We ran vdW-DF-cx on TaV2MoO6 (R3, No. 146) (remark: doubtful: it relaxed to a cell whose proportions differ from the given one's by over 8%) and found that its largest local spin magnetic moment μ_spin is 1.822 μ_B.
We ran r²SCAN+rVV10 on MgFe2O3 (Immm, No. 71) and found that its largest local spin magnetic moment μ_spin is 3.590 μ_B.
We ran HSE06 hybrid DFT on NaCuAsO4 (I-4, No. 82) and found that its largest local spin magnetic moment μ_spin is 0.795 μ_B.
We ran HSE06+D3(BJ) on 1T-VS2 (P-3m1, No. 164) (under +3.38% shear between [11-20] and [0001]) and found that its largest local spin magnetic moment μ_spin is 1.136 μ_B, its energy relative to the unstrained structure is 1.856 meV per atom and its τ is 1.058 GPa.
We ran PBEsol+U on BaSrCrTaO6 (F-43m, No. 216) (at 4 gigapascals) (remark: not the ground state) and found that its largest local spin magnetic moment μ_spin is 2.694 μ_B.
When MgCdCo2O4 (R3m, No. 160) is calculated with HSE06 hybrid DFT (remark: not the ground state), the largest local spin magnetic moment μ_spin is 2.592 μ_B.
When Ti6CN5 (P-6m2, No. 187) is calculated with HSE06 hybrid DFT, the largest local spin magnetic moment μ_spin is 0.663 μ_B.
We ran PBEsol+SOC on GdSbO4 (P2/c, No. 13) and found that its largest local spin magnetic moment μ_spin is 6.739 μ_B and its maximum absolute m_orb over all atomic sites is 0.017 μ_B.
We ran HSE06 hybrid DFT on La2FeZnO6 (R-3, No. 148) and found that its largest local spin magnetic moment μ_spin is 1.903 μ_B.
When MnO (Cmc2_1, No. 36) is calculated with r²SCAN0, the largest local spin magnetic moment μ_spin is 4.269 μ_B. Experimentally, MnO (Fm-3m) has an ordered moment of 4.8 μB (for Mn).
We ran PBEsol+U on ZnCuP2O7 (P1, No. 1) and found that its largest local spin magnetic moment μ_spin is 0.759 μ_B.
When CuNiO2 (C2/m) is calculated with HSE06 hybrid DFT (remark: doubtful: it relaxed to a cell whose proportions differ from the given one's by over 8%), the largest local spin magnetic moment μ_spin is 0.936 μ_B.
When MoVTe4 (P-6m2, No. 187) (under uniaxial strain of -3% in the [1-100] direction) is calculated with HSE06 hybrid DFT, the largest local spin magnetic moment μ_spin is 1.431 μ_B.
We ran PBEsol+SOC on CuNbVO6 (P1) and found that its largest local spin magnetic moment μ_spin is 0.554 μ_B and its maximum absolute m_orb over all atomic sites is 0.039 μ_B.
We ran vdW-DF2 on wolframite NiWO4 ((100) biaxial strain, ε = +3%) (remark: not the ground state) and found that its largest local spin magnetic moment μ_spin is 1.579 μ_B, its energy relative to the unstrained structure is 15.27 meV per atom and its half-trace of the in-plane stress tensor (compression negative) is 7.147 GPa. In experiments on unstrained NiWO4 (P2/c), the ordered moment is 2.25 μB (single crystal, for Ni, single-crystal neutron diffraction).
When Cu2CrGaO4 (C2/m, No. 12) is calculated with PBEsol+SOC, the largest local spin magnetic moment μ_spin is 2.707 μ_B and the maximum absolute m_orb over all atomic sites is 0.028 μ_B.
When Cu2MnSiSe4 (I-42m, No. 121) ((001) biaxial strain, ε = +0.8%) is calculated with r2SCAN meta-GGA, the largest local spin magnetic moment μ_spin is 4.437 μ_B, the energy relative to the unstrained structure is 0.691 meV per atom and the half-trace of the in-plane stress tensor (compression negative) is 0.637 GPa.
We ran r²SCAN+SOC on Ba2LaFeO6 (Fm-3m, No. 225) (remark: not the ground state) and found that its largest local spin magnetic moment μ_spin is 2.629 μ_B and its maximum absolute m_orb over all atomic sites is 0.003 μ_B.
When Ba2FeTaO6 (Fm-3m) is calculated with PBEsol+SOC (remark: not the ground state), the largest local spin magnetic moment μ_spin is 3.966 μ_B and the maximum absolute m_orb over all atomic sites is 0.025 μ_B.
We ran AM05 on CaMo2O4 (I4_1/amd, No. 141) (under uniaxial strain of +3.6% in the [100] direction) and found that its largest local spin magnetic moment μ_spin is 1.567 μ_B.
When NbWTiO9 (P3m1, No. 156) is calculated with HSE06 hybrid DFT, the largest local spin magnetic moment μ_spin is 0.981 μ_B.
We ran r2SCAN meta-GGA on LiOsF6 (R-3) and found that its largest local spin magnetic moment μ_spin is 1.676 μ_B.
When CoSr2I6 (C2/m, No. 12) is calculated with DFT (PBEsol), the largest local spin magnetic moment μ_spin is 2.272 μ_B.
We ran SOGGA11 on RbCeS2 (R-3m, No. 166) and found that its largest local spin magnetic moment μ_spin is 0.959 μ_B.
We ran DFT-LDA on CaLa2VO6 (R-3) and found that its largest local spin magnetic moment μ_spin is 0.871 μ_B.
We ran HSE06 hybrid DFT on FeAuF6 (R-3, No. 148) (at the lattice parameters of RuAuF6) (remark: doubtful) and found that its largest local spin magnetic moment μ_spin is 4.221 μ_B.
We ran DFT (PBEsol) on RbVI3 (P6_3/mmc, No. 194) (at the lattice parameters of CsVI3) and found that its largest local spin magnetic moment μ_spin is 2.703 μ_B. When unstrained RbVI3 (P63/mmc) is measured, the ordered moment is 1.4 μB (for V, extrapolated to 0 K).
When Rb2MoCl4Br2 (I4/mmm, No. 139) (at the lattice parameters of Cs2MoCl4Br2) is calculated with r2SCAN meta-GGA, the largest local spin magnetic moment μ_spin is 1.511 μ_B.
We ran HSE06 hybrid DFT on Ba2Au2CoO2Se2 (I4/mmm, No. 139) (remark: doubtful: it relaxed to a cell whose proportions differ from the given one's by over 8%) and found that its largest local spin magnetic moment μ_spin is 2.663 μ_B.
We ran HSE06 hybrid DFT on NaIrF6 (R-3, No. 148) (under uniaxial strain of -1.5% in the [1-100] direction) and found that its largest local spin magnetic moment μ_spin is 1.400 μ_B.
We ran rVV10 on TiVI6 (P-31m, No. 162) (at the lattice parameters of ZrVI6) and found that its largest local spin magnetic moment μ_spin is 2.326 μ_B.
We ran PBEsol+SOC on AgErTe2 (R-3m, No. 166) and found that its largest local spin magnetic moment μ_spin is 2.377 μ_B.